Computed values

- InSn (space group P4/mmm), (110) surface, 11.7 Å film: DFT-PBE γ_surf 0.41 J/m^2
- rhombohedral Li2AuAlAs2 (space group R3m): DFT-PBEsol length of lattice vector a 4.252 Å, cell length c 20.71 Å
- monoclinic In3Al2P2As3 (space group Cm), In_P^{0} (next to 1 Al and 3 In), supercell size: 30 atoms: DFT-PBE average outward displacement of the defect's nearest neighbors 0.192 Å, maximum host-atom displacement 0.333 Å
- cubic ZnTe (space group F-43m), (110) facet, 6.5 Å thick: DFT-PBEsol electron affinity χ 3.56 eV [experiment: ZnTe (zincblende, F-43m): electron affinity 3.53 eV]
- trigonal In2NP (space group P3m1), (11-20) facet, 3.9 Å thick: PBE+D3 E_vac − E_VBM 5.45 eV
- orthorhombic SnSiO4 (space group Cmmm), (010) facet, 9.7 Å thick: PBE0@PBE calculated band gap E_g 3.93 eV
- orthorhombic Si4C3Ge (space group Amm2), V_Ge^{0}, supercell size: 32 atoms: DFT-PBEsol average DOS within approximately ±0.4 eV of the Fermi level 0.109 states/eV per atom
- PdNiSi2 (space group P21), (100) surface, 13.5 Å film: DFT (LDA) calculated band gap E_g 0.00 eV
- rhombohedral Ga2TeSe (space group R3m), two-dimensional structure, 3-layer: DFT-PBE calculated lowest direct band-gap energy E_dir 0.663 eV [experiment: GaTe0.5Se0.5 (alloy, monoclinic, C2/m): band gap 1.8 eV (nanostructure, photoluminescence)]
- rhombohedral ZrTiN2 (space group R-3m): DFT-PBEsol average DOS within approximately ±0.4 eV of the Fermi level 0.374 states/eV per atom
- zinc-blende SiGe, (110) facet, 3.9-Å-thick slab passivated with hydrogen: DFT (LDA) E_vac − E_VBM 5.10 eV
- hcp Ru (space group P63/mmc), (0001) surface, 10.6 Å film: LDA (VWN)+SOC average DOS within approximately ±0.2 eV of the Fermi level 1.136 states/eV per atom
- α-HGaO2: DFT-PBE calculated lowest direct band-gap energy E_dir 3.804 eV [experiment: HGaO2 (α, Pnma): optical gap 5.27 eV (direct allowed transition, sol-gel dip-coated film on quartz, UV-VIS absorption)]
- trigonal Pd2AuSn2 (space group P3m1), In_Sn (6-fold site), sublattice concentration 1/12: DFT-PBEsol (remark: doubtful) average DOS within approximately ±0.4 eV of the Fermi level 0.334 states/eV per atom
- WMo3O12 (space group Pm): rVV10 shear modulus (VRH average) 45.97 GPa, Young's modulus (Voigt–Reuss–Hill average) 110.1 GPa
- trigonal CdMnTe2 (space group P3m1), (11-20) facet, 9.0 Å thick: DFT-PBE (remark: not the ground state) net magnetic moment μ 1.25 Bohr magnetons per atom
- orthorhombic GeSiO4 (space group Cmmm), (100) facet, 9.1 Å thick: DFT-PBEsol E_vac − E_VBM 7.80 eV
- rhombohedral ScGaMgO4 (space group R3m), (11-20) facet, 6.7 Å thick: PET-OMAD-S (machine-learned potential) γ_surf 1.23 J/m^2
- rhombohedral Ga4Al3PAs6 (space group R3m), Ge_Ga (site 1 of 4), x_Ge = 25%: DFT-PBEsol length of lattice vector a 4.047 Å, cell length c 67.22 Å, avg. dopant–NN distance (4 neighbors) 2.413 Å, atomic volume change ΔΩ/Ω_0 1.194 %
- trigonal InGaSb2 (space group P3m1): DFT-PBEsol length of lattice vector a 4.447 Å, cell length c 7.346 Å, calculated density 5.650 g cm⁻³, ⟨d_NN⟩ 2.695 Å, minimum distance between any two atoms 2.655 Å
- Ti3Pd5 (space group P4/mmm), In substituting for Pd (next to 5 Pd and 5 Ti), 1 in 20: PET-OMAD-S (machine-learned potential) substitution energy E_sub 0.36 eV
- orthorhombic AgCu2Sn (space group Pmmn): DFT-PBEsol average DOS within approximately ±0.2 eV of the Fermi level 0.258 states/eV per atom
- HfTiO4 (space group I-4m2), Ga substituting for Ti, under -1.6% of biaxial strain in the (001) plane, 1 in 5: DFT-PBEsol cell spin magnetic moment 1 μ_B, largest atomic spin magnetic moment 0.083 μ_B
- cubic Au3Cd (space group Pm-3m), V_Au^{0}, supercell size: 32 atoms: DFT-PBE (remark: doubtful) average DOS within approximately ±0.4 eV of the Fermi level 0.331 states/eV per atom
- FeSi-type MnSi: DFT-PBE length of lattice vector a 4.528 Å, calculated density 5.938 g cm⁻³, ⟨d_NN⟩ 2.287 Å, minimum distance between any two atoms 2.287 Å [experiment: a = 4.56 Å, density 5.9 g/cm³ (288 K)]
- rhombohedral Fe2Ni2AsP (space group R-3m), (11-20) facet, 7.4 Å thick: PW91 (remark: doubtful: it includes the strain energy of another functional's geometry) γ_surf 1.17 J/m^2
- cubic InN (space group F-43m), (110) facet, 7.1 Å thick: PBE+D3(BJ) (remark: doubtful: it includes the strain energy of another functional's geometry) γ_surf 1.60 J/m^2
- SiSn (space group P63/mmc), (0001) surface, 20.7 Å film, hydrogen-capped: HSE06@PBE calculated band gap E_g 0.95 eV
- rhombohedral GaAl3O6 (space group R3), Si_Ga, sublattice concentration 1/4: DFT-r2SCAN substitution energy E_sub 2.34 eV
- orthorhombic CaI2 (space group Pnnm), (001) facet, 9.1 Å thick: DFT (LDA) γ_surf 0.36 J/m^2
- Sr4As2O, (100) film, about 7 Å thick (on the ordered crystal's own axes), with Pb for the outermost Sr: PBE+D3 WF 3.31 eV
- trigonal KMgNiO6I (space group P312), (11-20) facet, 5.2 Å thick: DFT-r2SCAN γ_surf 0.93 J/m^2